With PBEsol+D3(BJ), we obtain for stannite Cu₂CdSnS₄ (I-42m) (-1.2% (001) biaxial strain) a theoretical band gap of 0.00 eV. Experiment gives unstrained Cu2CdSnS4 (I-42m) a band gap of 1.37 eV. With PET-OMAD-S (machine-learned potential), we obtain for Ti2NF2Cl (Pmmm) a volume of 13.2 Å³ per atom. With GFN1-xTB (tight binding), we obtain for hexagonal BN (P-6m2) ([1-100], [0001] shear strain component = +2.25%) (remark: doubtful: differences from other cells or methods may come from unequal k-meshes, smearings or other settings) a lowest optical phonon at the zone centre (negative if imaginary) of 10.77 cm⁻¹. Calculations on cubic BaTiO₃ (Pm-3m) with rigid-ion Morse (force field) yield an energy relative to the Pm structure of 0.00 meV/atom. Calculations on rhombohedral Bi₂TeI (R-3m) with PET-MAD-S 1.6+D3(BJ) (machine-learned potential) yield a volume of 37.8 Å³ per atom. Calculations on rhombohedral Sn₂Ge₇Si (R3m) with PBE (remark: without LO-TO splitting) yield a highest zone-center phonon frequency of 361 cm⁻¹. Calculations on hexagonal WMoSe₄ (P-6m2) (+1% (0001) biaxial strain) with rev-vdW-DF2 yield a theoretical band gap of 0.82 eV. As measured, Mo0.5W0.5Se2 (monolayer, P63/mmc) has an optical gap of 1.57 eV (monolayer, 300 K, photoluminescence). With HSE03, we obtain for Cr2OSe (P-4m2) (spins ferromagnetic) a net magnetic moment of 1.50 μB per atom. With GFN1-xTB (tight binding), we obtain for rock-salt BiSe (3 GPa) a volume of 25.5 Å³ per atom. When BiSe (Fm-3m) at ambient pressure is measured, the volume is 26.87 Å³/atom (diffraction). With PET-OMat-S (machine-learned potential), we obtain for hexagonal Pt₆Ge₂Si (P-6) a bulk modulus of 179 GPa. With PBEsol, we obtain for Li2VScO4 (P2/m) a density of states within about 0.2 eV of the Fermi level of 0.386 states/eV per atom, a spin polarisation near the Fermi level of 100 % and a largest spin moment on one atom of 1.760 μB. Calculations on perovskite GdScO₃ with r²SCAN yield a mean electron effective mass of 2.18 electron masses. Calculations on cubic LaFeO3 (Pm-3m) (at 2.5 GPa) with r²SCAN (remark: doubtful) yield a largest spin moment on one atom of 3.562 μB. In the lab, LaFeO3 (Pnma) at ambient pressure shows an ordered moment of 4.6 μB (for Fe). Calculations on monoclinic Ta₅TiC₆ (C2/m) (-2.4% (001) biaxial strain) with PBEsol yield a density of states within about 0.4 eV of the Fermi level of 0.301 states/eV per atom, an energy relative to the unstrained cell of 27.39 meV/atom and a mean in-plane stress, positive in tension of -17.43 GPa. With r²SCAN, we obtain for tetragonal PbHfN₂ (P4/nmm) (at the lattice parameters of PbTiN₂) a hole mass (harmonic mean over directions) of 0.262 m_e. Calculations on L10 NiZn (uniaxially strained by +1.5% along [100]) with PET-OMat-S (machine-learned potential) yield an energy relative to the unstrained cell of 0.825 meV/atom and a uniaxial stress, positive in tension of 1.409 GPa. With PBE, we obtain for In2GaAlO6 (Cm) a shortest distance from O to its first shell of neighbours of 1.804 Å and a longest distance from O to its first shell of neighbours of 2.207 Å. Calculations on tetragonal LaNi₂Ge₂ (I4/mmm) with PBEsol yield a theoretical band gap of 0.00 eV. Experimentally, it has a band gap of 0 eV (a metal, no gap). With r²SCAN, we obtain for trigonal Ga₂AlPSb₂ (P3m1) (+2.25% (0001) biaxial strain) a lattice constant a of 4.287 Å, a lattice constant c of 10.20 Å, a density of 4.508 g/cm³, a mean distance to the nearest neighbour of 2.535 Å, a shortest distance from Sb to its first shell of neighbours of 2.641 Å and a longest distance from Sb to its first shell of neighbours of 2.668 Å. Calculations on trigonal Ba₂NF (P-3m1) with LDA yield a mean electron effective mass of 0.61 electron masses. With LDA, we obtain for trigonal Ge₃C (P-3m1) a formation energy of 1.04 eV per atom. Calculations on hexagonal WAl₂ (P6₃/mmc) with PBEsol yield a volume of 17.6 Å³ per atom. Calculations on tetragonal Pb₃Ti₂SnO₉ (P4/mmm) (6 GPa) with MACE-MPA-0 (machine-learned potential) yield a volume of 12.6 Å³ per atom. Calculations on SnGeSi2O8 (Pmmm) with PBEsol yield a theoretical smallest direct gap of 2.287 eV. Calculations on hexagonal GaP (P6₃/mmc) with optB88-vdW yield a shear modulus (Hill average) of 19.02 GPa, a Young's modulus (Hill average) of 49.08 GPa, an elastic constant C11 of 183.8 GPa, an elastic constant C12 of 75.24 GPa and an elastic constant C13 of 2.35 GPa. Experiment gives GaP (F-43m) a shear modulus of 56.5 GPa. Experiment gives GaP (zincblende, F-43m) a Young's modulus of 142.9 GPa (isotropic polycrystal average). Calculations on Mg2Cd2Se3Te (P3m1) (+3.6% biaxial strain in the (0001) plane) with LDA yield an energy relative to the unstrained cell of 16.87 meV/atom and a mean in-plane stress, positive in tension of 2.545 GPa. With WC+SOC, we obtain for tetragonal RuNi (P4/mmm) ([001], [100] shear strain component = +4.5%) a density of states within about 0.2 eV of the Fermi level of 1.390 states/eV per atom and a mean Fermi velocity of 3.572 10⁵ m/s. With PBEsol, we obtain for TiTaNbCo9 (P4mm) (remark: doubtful: it includes the strain energy of another functional's geometry) a formation energy of -0.22 eV per atom. With PBE+D3, we obtain for trigonal Hg₂STe (P3m1) (remark: doubtful) an elastic constant C11 of 55.27 GPa, an elastic constant C12 of 41.67 GPa, an elastic constant C13 of 32.85 GPa, an elastic constant C33 of 75.36 GPa and an elastic constant C44 of 3.14 GPa. With CHGNet 0.3.0 (machine-learned potential), we obtain for L10 NiFe (P4/mmm) ([110], [001] shear strain component = +3.6%) a lowest optical phonon at the zone centre (negative if imaginary) of 128.9 cm⁻¹. With LDA, we obtain for Mo4S7Se (P3m1) (-1.5% biaxial strain in the (0001) plane, other dimensions held) a mean electron effective mass of 0.54 electron masses. With LDA, we obtain for orthorhombic Cu₃CTe (Pmmm) (at the lattice parameters of Cu₃CSe) a density of states within about 0.2 eV of the Fermi level of 0.516 states/eV per atom.